Calculated properties

When the (001) surface of tetragonal WSi2 in I4/mmm (3.9 Å film) is calculated with PBEsol, the average DOS within approximately ±0.2 eV of the Fermi level is 1.100 states/eV per atom.
We ran PET-OMAD-S (machine-learned potential) on monoclinic Ga3AlB2P6 in Cm, No. 8 and found that its enthalpy of formation is -0.3 eV/atom.
We ran r2SCAN on cubic Li4Br3Cl in Pm-3m, No. 221 and found that its computed electronic band gap is 6.2 eV.
When the (110) surface of Pb2SSe in P4mm (15.3 Å film) is calculated with r2SCAN, the VBM depth below vacuum is 4.6 eV.
We ran LDA on a 2D sheet of Janus PtSSe (2 ML) (remark: doubtful) and found that its EA is 5.4 eV.
We ran PBE on tetragonal Co2NiRuSi8 in P4/mmm, No. 123 and found that its average DOS within approximately ±0.4 eV of the Fermi level is 0.402 states/eV per atom and its alloy formation enthalpy from the Pm-3m parent compounds Ni3RuSi8 and Co3RuSi8 is -7.089 meV per atom.
We ran PBEsol on a slab cut parallel to the (100) plane of SrAl4 (≈11 Å thick, Al → In substitution at the outermost Al sites) and found that its computed electronic band gap is 0.0 eV.
When the (100) surface of Sr2ScVO6 in I4/m (11.1 Å film) is calculated with PBEsol, the EA is 4.4 eV.
We ran PET-MAD-S 1.6 (machine-learned potential) on the (110) surface of cubic AgCuNiSn in F-43m, No. 216 (4.4 Å thin film) and found that its surface energy is 1.0 J/m^2.
When the (001) surface of Ge in P43212 (5.3 Å film, hydrogen-capped) is calculated with PBE, the VBM depth below vacuum is 5.2 eV.
We ran HSE06@PBE on a slab cut parallel to the (010) plane of GaAl2P3 (parent-cubic {110} orientation, thickness of about 12 Å, with replacement of the outermost phosphorus by antimony) and found that its computed electronic band gap is 0.7 eV.
When CdS (P63mc) is measured, the ionisation energy is 7.26 eV (photoemission). When the (10-10) surface of wurtzite CdS (14.6 Å thin film) is calculated with PBE+D3(BJ), the VBM depth below vacuum is 6.0 eV.
When Se substituting for N (Se_N) in rhombohedral Zr2CN in R-3m, No. 166 (1-in-7 replacement) is calculated with PBEsol, the ΔE_sub is 3.4 eV.
When the (110) surface of gamma-TiAl (5.9 Å thin film) is calculated with MACE-MPA-0 (machine-learned potential), the surface energy is 1.7 J/m^2.
We ran r2SCAN on a neutral missing C atom (V_C) (next to 3 Nb and 3 Zr) in trigonal ZrNb3C2N2 in P3m1, No. 156 (32 atoms/cell) and found that its average DOS within approximately ±0.4 eV of the Fermi level is 0.376 states/eV per atom.
When the (11-20) surface of rhombohedral Ge2SiC in R3m, No. 160 (5.3 Å thin film) is calculated with PBE, the work function Φ is 4.6 eV.
When a slab cut parallel to the (11-20) plane of CsBiF6 (≈8 Å thick, F → H substitution at the outermost F sites) is calculated with HSE06@PBE, the computed electronic band gap is 5.5 eV.
We ran PET-OMAD-S (machine-learned potential) on the (010) surface of Ge5S2Te3 in Cm (4.0 Å film) and found that its surface energy is 0.2 J/m^2.
When Pb at a substitutional site (Pb_Tl) in hexagonal Tl in P63/mmc, No. 194 ((0001)-oriented, in-plane biaxial strain of -1%, 1 of 36 sites doped) is calculated with PBE, the average DOS within approximately ±0.4 eV of the Fermi level is 0.458 states/eV per atom.
We ran PET-OMAD-S (machine-learned potential) on BaSr in Pm-3m and found that its volume per atom is 55 Å³ per atom.
When a slab cut parallel to the (110) plane of IrCoAl2 (≈8 Å thick, Al → Ni substitution at the outermost Al sites) is calculated with PBEsol, the magnetic moment per atom is 0.5 μ_B/atom.
When neutral antisite Al on the Ga sublattice (Al_Ga) in orthorhombic GaAlAs2 in Pmc21, No. 26 (32 atoms/cell) is calculated with PBE, the mean outward displacement of first-shell atoms from the defect site is -0.013 Å and the largest host-atom relaxation distance is 0.017 Å.
We ran PET-OMAD-S (machine-learned potential) on a sheet of Ga2SbAs in P4mm (1 layer) (remark: doubtful: it includes the strain energy of another functional's geometry) and found that its enthalpy of formation is 0.1 eV/atom.
We ran PBEsol on the (010) surface of monoclinic LiMg2Sn in Cm, No. 8 (5.0 Å thin film) and found that its computed electronic band gap is 0.0 eV.